| Crystal | Symmetry | Case | lab value | Theory | Remark | Result |
|---|---|---|---|---|---|---|
| CoRbF3 | Pm-3m, No. 221 | - | highest zone-centre phonon 372.6 cm⁻¹ (infrared reflectivity fit) | r2SCAN+U, harmonic | without LO-TO splitting | highest phonon wavenumber at q = 0 (without LO–TO splitting) 393 1/cm |
| SrCu2O2 | I41/amd | - | band gap 3.3 eV (298 K) | SCAN | - | calculated electronic band gap 2.1 eV |
| CaF2 | Fm-3m | - | a = 5.46 Å (cubic) | vdW-DF-cx | - | unit-cell parameter a 5.444 Å |
| alpha-ZrSi | Pnma, No. 62 | - | a = 6.968, b = 3.778, c = 5.291 Å (diffraction, on the paper's own axes) | HSE06 | - | unit-cell parameter a 6.975 Å; b-axis length 3.790 Å; c 5.294 Å |
| EuF2 | Fm-3m, No. 225 | - | volume 16.23 Å³/atom (diffraction) | vdW-DF2 | - | cell volume per atom 18 Å³ per atom |
| Nb2CAs MAX phase | - | - | Debye temperature 520 K (211 MAX phase, calorimetric) | vdW-DF-cx | - | P-wave velocity 6.99 km s⁻¹; shear wave velocity 4.00 km s⁻¹; Debye temperature 544 K |
| rock-salt RbCl | Fm-3m | - | longitudinal speed of sound 3.094 km/s (rock salt, 300 K, Hill average from single-crystal stiffnesses, ultrasonic pulse), transverse speed of sound 1.62 km/s (B1, polycrystal), Debye temperature 168 K (NaCl type, calorimetric) | PBE | - | P-wave velocity 3.02 km s⁻¹; shear wave velocity 1.69 km s⁻¹; Debye temperature 164 K |
| Pb3O4 | P42/mbc | - | volume 18.20 Å³/atom (293 K, diffraction) | HSEsol | - | cell volume per atom 18 Å³ per atom |
| Sn2Pd | I41/acd, No. 142 | - | a = 6.492, c = 24.363 Å (tetragonal, powder XRD) | PBEsol | - | unit-cell parameter a 6.488 Å; c 24.388 Å |
| Fe2GeO4 | Fd-3m | on the r2SCAN+U structure | ordered moment 3 μB (for Fe, give or take 0.1, in a non-coplanar order with six propagation vectors, by neutron diffraction, on a single crystal) | r2SCAN with its own U and V | - | spin magnetic moment of Fe 3.51 μB |
| bromellite (BeO) | - | - | formation enthalpy -610 kJ/mol, or -3.16 eV/atom (298 K) | r2SCAN | - | ΔE_f -3.0 eV atom⁻¹ |
| cubic NbC | - | - | - | PBE+D3 | - | total magnetic moment per atom 0.0 μB per atom |
| rock-salt ZrN | Fm-3m, No. 225 | - | shear modulus 159 GPa (NaCl type), Young's modulus 510 GPa (fcc), Poisson's ratio 0.25, C11 471 GPa (295 K, neutron scattering), C12 88 GPa (295 K, neutron scattering) | HSE06 | - | polycrystalline shear modulus G 164 GPa; isotropic modulus of elasticity E 411 GPa; Poisson's ratio (polycrystalline average) 0.251; elastic constant C11 577 GPa; elastic constant C12 124 GPa; elastic constant C13 124 GPa |
| Bi2Ge3O9 | P63/m, No. 176 | - | - | HSE06+D3 | - | calculated electronic band gap 4.6 eV |
| kyawthuite (BiSbO4) | - | - | - | BLYP | the highest of several in any direction | LO(Γ) frequency 654 1/cm |
| WNiBa2O6 | Fm-3m, No. 225 | - | ordered moment 2.3 μB (perovskite, for Ni, neutron diffraction) | LAK | - | spin magnetic moment of Ni 1.72 μB |